Calculations on γ′-trinickel aluminide [Pm-3m] with DFT-LDA yield a magnetic moment per atom of 0.16 μB per atom. In the lab, Ni3Al (Pm-3m) shows a saturation moment per atom of 0.0575 μB (L12).

With DFT (PBE), we obtain for CaCdFe4O8 [R3m] a magnetic moment per atom of 0.57 μB per atom.

With DFT (PBEsol), we obtain for hexagonal BeCe2As2Te [P-6m2] (pressure: 4.5 GPa) a magnetic moment per atom of 0.31 μB per atom.

Calculations on SrLi9Co2 [P6/mmm] with DFT (PBEsol) (remark: doubtful) yield a magnetic moment per atom of 0.16 μB per atom.

Calculations on rhombohedral Sm2YCdZn4 [R-3m] (-3% [0001] uniaxial strain, lateral dimensions fixed) with DFT (PBE) yield a magnetic moment per atom of 1.50 μB per atom.

Calculations on NaFeO2 [C2/m] (-1% uniaxial strain along [001]) with DFT (PBEsol) yield a magnetic moment per atom of 0.00 μB per atom. When unstrained NaFeO2 (R-3m) is measured, the saturation moment per atom is 1.25 μB (in a saturating field, pulsed-field magnetization to 25 T).

Calculations on tetragonal HgCrO3 [P4/mbm] with PBE+U yield a magnetic moment per atom of 0.40 μB per atom.

Calculations on Fe3Rh [R-3m] with DFT (r2SCAN) yield a magnetic moment per atom of 2.33 μB per atom. Experiment gives Fe0.75Rh0.25 (alloy) a saturation moment per atom of 2.39 μB (0 K).

With DFT (PBEsol), we obtain for cubic Ba2RuSnO6 [Fm-3m] a magnetic moment per atom of 0.21 μB per atom.

With DFT (PBE), we obtain for cubic KFe2S6 [Fd-3m] (lattice parameters set to KOs2S6 values) a magnetic moment per atom of 0.53 μB per atom.

With rVV10, we obtain for trigonal Mn2AsBr [P3m1] (pressure: 3 GPa) a magnetic moment per atom of 0.00 μB per atom.

Calculations on CrTaO4 [I41md] (+2.4% biaxial strain in the (110) plane) with hybrid DFT (HSE06) yield a magnetic moment per atom of 0.50 μB per atom.

With DFT (PBEsol), we obtain for tetragonal Fe2Co3Ag3 [P4mm] a magnetic moment per atom of 1.28 μB per atom.

Calculations on rhombohedral RuCoNi2 [R-3m] with DFT (PBEsol) yield a magnetic moment per atom of 0.62 μB per atom.

Calculations on orthorhombic Ba2RhCrO5 [Fmmm] with PBE+U yield a magnetic moment per atom of 0.10 μB per atom.

With PBE+U, we obtain for trigonal K2In2Fe2O7 [P-31m] a magnetic moment per atom of 0.00 μB per atom.

Calculations on Co4NiGe [P-6m2] (at 2.5 GPa) with DFT (PBEsol) yield a magnetic moment per atom of 0.86 μB per atom.

With DFT (PBEsol), we obtain for tetragonal Fe2Co3Pt3 [P-4m2] (shear strain of +3% between the [001] and [100] directions) a magnetic moment per atom of 1.48 μB per atom.

Calculations on tetragonal MnRuPt3Ni3 [P4mm] ((001)-plane biaxial strain: +1%) with DFT (PBE) yield a magnetic moment per atom of 0.96 μB per atom.

With DFT (PBEsol), we obtain for tetragonal MnCd2S3 [I-4m2] (lattice parameters set to MnHg2S3 values) a magnetic moment per atom of 0.00 μB per atom.

Calculations on triclinic Sr2Mn2VF12 [P-1] with DFT (r2SCAN) yield a magnetic moment per atom of 0.65 μB per atom.

With DFT (PBE), we obtain for tetragonal LaFePtGe2 [I-4m2] ((001)-plane biaxial strain: +1.5%) a magnetic moment per atom of 0.48 μB per atom.

With DFT (PBE), we obtain for rhombohedral YBiCr2O6 [R3] ((0001)-plane biaxial strain: +3.6%) a magnetic moment per atom of 0.60 μB per atom.

Calculations on LaAlMnO5 [P31] with PBE+U yield a magnetic moment per atom of 0.38 μB per atom.